Within HSE, Na3Ga3W2O12 (space group Ia-3d) is found to have a calculated Eg of 4.2 eV. Within HSE, orthorhombic Nb3I7 (space group #64) is found to have a calculated min. direct gap of 0.96 eV and a calculated electronic band gap Eg with SOC included of 0.92 eV. Within r2SCAN+rVV10, monoclinic Na4P2S6 (space group #12) is found to have a ΔEf of -1.0 eV atom⁻¹. Within r2SCAN+rVV10, the (001) surface of TlBa2Ta3O10 (space group P4/mmm) is found to have a surface energy γ of 0.3 J/m2. The (110) surface of PtSi2 (space group Fm-3m) was studied in r²SCAN, where its surface energy γ equals 0.9 J/m2. Within HSE, orthorhombic LiGaO2 (space group #33) is found to have a calculated min. direct gap of 5.09 eV and a calculated electronic band gap Eg with SOC included of 5.09 eV. In the lab, LiGaO2 (Pna21) shows a band gap of 5.6 eV (powder, optical band gap) and a band gap of 5.6 eV (orthorhombic). tetragonal ordered HfGa0.5Al0.5 (space group #123) was studied in r2SCAN, from the Fermi surface, where its mean plasma energy ħω_p equals 5.77 eV. monoclinic Al5Si18C20PN4(101) (space group #6) was studied in r²SCAN (remark: may be polar), where its surface energy γ equals 3.3 J/m2. Within the study of doping limits (r2SCAN+rVV10, against HSE06's band edges), cubic OsSeS (space group #198) is found to have a VBM-referenced Fermi energy at the hole-doping limit of -0.36 eV and an n-type Fermi-level limit below EC of -1.59 eV. rhombohedral ZrTaC2(10-14) (space group #166) (sites: 2) was studied in RPA, on RPBE's structures, where its RPA adsorption energy of CO equals -0.50 eV. Within HSE06+D3, monoclinic Cu2CdSnTeSe3 (space group #8) is found to have a magnetic moment of 0.0 μB/atom. NaMgAl13Te20 (space group P1) was studied in r2SCAN+rVV10, where its ΔEf equals -0.6 eV atom⁻¹. Within r²SCAN, the (100) surface of NaLiTeS3 (space group P21/c) is found to have an ionization potential (IP) of 5.6 eV. orthorhombic Sc5Ir4Ga(131) (space group #65) was studied in r²SCAN, where its surface energy γ equals 1.8 J/m2. Within r²SCAN, monoclinic RbTl3Cr2V2Cl12(110) (space group #6) is found to have a surface energy γ of 0.1 J/m2. orthorhombic CoNi4Al3 (space group #65) was studied in r²SCAN, where its mean atomic volume equals 11 Å³/atom. Within r²SCAN, LiBa3Cu5Ag (space group P21/m) is found to have a theoretical density of 5.59 g cm⁻³, an E_compound − E_competing phases of 96 meV atom⁻¹, a cohesive energy Ec of 2.99 eV atom⁻¹ and a density of states at the Fermi energy of 0.47 per eV per atom. monoclinic CaMg3Si4O12 (space group #13) was studied in r²SCAN, where its magnetic moment equals 0.0 μB/atom. 6H-RbMgCl3 (space group P63/mmc) was studied in r2SCAN+rVV10, where its theoretical density equals 2.88 g cm⁻³, its E_compound − E_competing phases equals -10 meV atom⁻¹ and its cohesive energy Ec equals 3.61 eV atom⁻¹. In the lab, RbMgCl3 (P63/mmc) shows a density of 2.77 g/cm³ (6H, single crystal). tetragonal Pt2CuAl(221) (space group #123) was studied in r²SCAN, where its workfunction equals 4.7 eV. monoclinic CaPbBi2Mn4Al2O16 (space group #6) was studied in r2SCAN+rVV10, where its mean atomic volume equals 12 Å³/atom. Within r2SCAN+rVV10, tetragonal Mg3In2SnTe8 (space group #81) is found to have a mean atomic volume of 35 Å³/atom. rhombohedral B6PoO12(0001) (space group #148) was studied in HSE06, as a correction to r2SCAN+rVV10, where its HSE06 ionization potential equals 9.27 eV and its E_vac − E_CBM (HSE06, most stable face) equals 5.70 eV. Zr36ReAl17C18 (space group Amm2) was studied in r²SCAN, where its theoretical density equals 5.51 g cm⁻³, its cohesive energy Ec equals 6.42 eV atom⁻¹ and its density of states at the Fermi energy equals 0.326 per eV per atom.